Simulation summary

With DFT (PBE), we obtain for Pt2Er in Fd-3m a lattice constant a of 7.658 Å. As measured, Pt2Er (Fd-3m) has a = 7.575 Å (diffraction).
Calculations on fluorite-type SrCl2 in Fm-3m with rVV10 yield a lattice constant a of 6.984 Å. When it is measured, a = 6.99 Å (CaF2 type).
Calculations on In4Ba5Te4S7 in Imm2 with HSE06, corrected for spin-orbit coupling yield an energy of formation of -1.5 eV/atom.
With vdW-DF2, we obtain for hexagonal close-packed Zr an elastic constant C33 of 153 GPa, an elastic constant C44 of 25.9 GPa and an elastic constant C66 of 37.4 GPa. In the lab, Zr (P63/mmc) shows a C33 of 164.8 GPa (single crystal, ultrasonic), a C44 of 33.4 GPa (hexagonal, single crystal, 298 K) and a C66 of 43.2 GPa (α, single crystal, 73 K).
Calculations on Pb2VO8Se2Cl in P21 with optB86b-vdW yield a lattice constant a of 8.330 Å, a lattice constant b of 5.314 Å, a lattice constant c of 10.666 Å and a cell angle β of 111.41 degrees. Experiment gives it a = 8.333, b = 5.317, c = 10.71 Å (single crystal, 293 K, single-crystal X-ray diffraction, on the paper's own axes).
Calculations on ZnBa2Si2O7 in C2/c with PBE0 yield a calculated least direct gap of 6.79 eV.
Calculations on BiTlS2 in R-3m with r2SCAN+rVV10 yield a lattice constant a of 4.095 Å and a lattice constant c of 22.098 Å. When it is measured, a = 4.104, c = 21.93 Å (X-ray diffraction).
With CAM-B3LYP, we obtain for Ba5B3O9F in Pnma (using the r²SCAN-relaxed structure) a calculated least direct gap of 8.78 eV. Measurements on it find an optical gap of 5.3 eV (orthorhombic, Sr5(BO3)3F type, single crystal, 300 K, optical absorption).
Calculations on Ba4B11O20F in Cmc21 with r2SCAN+D3 yield an energy of formation of -2.9 eV/atom.
With DFT (PBE), we obtain for β-RuP4 in P-1 a lattice constant a of 4.744 Å, a lattice constant b of 7.201 Å, a lattice constant c of 7.579 Å, a cell angle α of 111.19 degrees, a cell angle β of 90.37 degrees and a cell angle γ of 100.43 degrees. Experimentally, it has a = 4.713 Å (diffraction, on the paper's own axes).
With DFT (PBE), we obtain for FeI2 in P-3m1 a volume of 35 Å³/atom.
With BLYP, we obtain for V2CAs MAX phase an energy of formation of -0.4 eV/atom.
Calculations on infinite-layer NiLaO2 with r2SCAN+rVV10 yield a spin moment of Ni of 0.97 μB.
Calculations on perovskite CoKF3 with vdW-DF-cx (remark: in its own antiferromagnetic order) yield a net moment of 0.0 μB/atom.
With HSE06 hybrid DFT, we obtain for ZnCo2O4 in Fd-3m (remark: the highest of several) a LO phonon at Γ of 748 cm⁻¹.
Calculations on t-Na3SbS4 with RPBE yield an energy of formation of -0.7 eV/atom.
Calculations on diamond-cubic Ge in Fd-3m with PET-OMAD, Reuss's bound at 300 K, on a structure that the potential relaxed and DFT didn't yield a bulk modulus of 61 GPa. When Ge (Fd-3m) is measured, the bulk modulus is 77 GPa (298 K).
With HSEsol, we obtain for In2Li2GeS6 in Cc a volume of 22 Å³/atom. When In2Li2GeS6 (Cc) is measured, the volume is 22.29 Å³/atom (296 K, diffraction).
Calculations on MnSiO3 clinopyroxene with HSE06+D3 (remark: D3 may have made this false; in its own antiferromagnetic order) yield a net moment of 0.0 μB/atom.
Calculations on ZnGd2BaO5 in Pnma with DFT-LDA (remark: of the electrons alone, at long wavelengths) yield a refractive index of 2.22 and a birefringence of 0.0323.
Calculations on Pr2Te4O11 in C2/c with DFT-LDA (remark: 4f levels left out) yield a calculated band gap of 3.2 eV.
Calculations on B19 PdTi with PBE0 yield a spin moment of Ti of 1.00 μB.
With rVV10, we obtain for InTiNi2 in Fm-3m a net moment of 0.0 μB/atom.
With vdW-DF3-opt2, we obtain for beta-pyrochlore Os2CsO6 a net moment of 0.0 μB/atom.